Formula & Symmetry & Case & Theory & Remark & Result & measured \\
\hline
AgRh$_2$Ge & P4/mmm & P4/mmm order with 33% unlike pairs & HSE06 & - & calculated bandgap energy 0.00 eV & - \\
plumbous iodide (PbI$_2$) & - & atomically thin sheet, -0.5% biaxial strain in its plane & rSCAN & - & CBM effective mass 0.28 m0 & - \\
V2MoGe2 & P4/mbm & -1% biaxial strain in the (110) plane & SevenNet-l3i5 (machine-learned potential) & doubtful: it relaxed to a cell whose proportions differ from the given one's by over 8% & volume 14.6 Å^3/atom & - \\
PdRh$_2$La$_2$Si$_3$ & Amm2 & - & r2SCAN & - & lattice parameter along the a axis 4.175 Å; lattice parameter b 4.177 Å; c-axis length 17.53 Å; ρ$_{calc}$ 7.324 g/cm^3; average nearest-neighbour interatomic distance 2.621 Å & - \\
AgLuBaS$_3$ & Cmcm & -1% biaxial strain in the (001) plane & HSE06 & - & calculated min. direct gap 2.784 eV & - \\
PtNi$_2$IrSc$_2$ & C2/c & - & r2SCAN+rVV10 & - & electronic density of states near the Fermi level (within about 0.4 eV) 0.814 states/eV per atom & - \\
AlCr$_6$P & Pm$\bar{3}$ & - & RPA@r2SCAN & - & E$_f$ -0.21 eV/atom & - \\
iridium monosilicide (IrSi) & P2$_1$/c & -2.4% biaxial strain in the (001) plane & PET-OMat-S (machine-learned potential) & - & volume 13.9 Å^3/atom & unstrained IrSi (Pnma): volume 13.99 Å³/atom (diffraction) \\
C$_8$H$_{10}$N$_2$ & P2$_1$/c & at 4 GPa & non-SCC DFTB+LJ (tight binding) & - & direction-averaged hole mass m$_h$ (harmonic mean) 3.037 m0 & - \\
Zn$_4$Co$_5$Ta & P4/mmm & on the lattice of TaPd5Zn4 & r2SCAN & - & average nearest-neighbour interatomic distance 2.668 Å; avg. NN distance at the Co site (12 neighbors) 2.738 Å & - \\
magnesium monosulfide (MgS) & P6$_3$mc & started as P63mc & vdW-DF-cx & doubtful: it includes the strain energy of another functional's geometry & E$_f$ -1.54 eV/atom & MgS (niningerite, Fm-3m): formation enthalpy -348 kJ/mol, or -1.8 eV/atom (298.15 K) \\
monoclinic zirconium(IV) oxide & - & - & PBEsol & - & CBM effective mass 1.41 m0 & - \\
HfZnPd6 & P4/mmm & - & PBEsol & - & volume 14.9 Å^3/atom & - \\
ScCoZn & Imma & - & PBEsol & - & electronic density of states near the Fermi level (within about 0.2 eV) 0.705 states/eV per atom & - \\
VRb$_2$Br$_5$ & I4mm & -0.8% uniaxial strain along [001] & mBEEF & - & calculated bandgap energy 0.00 eV & - \\
Cu$_5$Ni$_6$Ru & Immm & - & PBEsol & - & calculated bandgap energy 0.00 eV & - \\